First-principles data

When TlAuI₂ in C2/m, no. 12 (+1% uniaxial strain along [001], other dimensions held) is calculated with mBJ, the calculated band-gap energy is 2.51 eV.

We ran vdW-DF3-opt1 on Zn₆S₃Se₂Te in P3m1, no. 156 (+1.5% biaxial strain in the (0001) plane) and found that its calculated band-gap energy is 0.17 eV.

When In₂BP₃ in I4̄m2, no. 119 (-1.2% biaxial strain in the (001) plane) is calculated with rev-vdW-DF2, the calculated band-gap energy is 0.28 eV.

When Y₂InGaSe in Cm, no. 8 is calculated with r2SCAN meta-GGA, the calculated band-gap energy is 0.00 eV.

We ran DFT-LDA on LaCoP in I41md (+0.8% biaxial strain in the (001) plane) and found that its calculated band-gap energy is 0.00 eV.

We ran HSE06 hybrid DFT on Sc₂GaN₃ in Pmmn, no. 59 and found that its calculated band-gap energy is 1.84 eV.

We ran HSE06 hybrid DFT on Rb₂CsKAg₄Te₄ in C2/m, no. 12 and found that its calculated band-gap energy is 1.29 eV.

We ran HSE06 hybrid DFT on LaTi₃ in Cmmm, no. 65 (on the lattice of LaSc3) and found that its calculated band-gap energy is 0.00 eV.

When RaAlInTe₄ in I222, no. 23 (+2.4% uniaxial strain along [100], other dimensions held) is calculated with GGA-PBEsol, the calculated band-gap energy is 1.17 eV.

When NbAs in P4/nmm, no. 129 is calculated with HISS, the calculated band-gap energy is 0.00 eV. In experiments on NbAs (I41md), the band gap is 0 eV (a metal, no gap).

When NbS₂F₂ in P1̄, no. 2 is calculated with r2SCAN meta-GGA, the calculated band-gap energy is 1.78 eV.

We ran r²SCAN+D3(BJ) on ordered Al₀.₅In₀.₅N in Pmc2₁, no. 26 and found that its calculated band-gap energy is 1.78 eV. Measurements on Al0.5In0.5N (alloy, wurtzite, P63mc) find an optical gap of 2.56 eV (film, sputtered on sapphire, degenerate n-type 10^20-10^21 cm-3, Burstein-Moss shifted).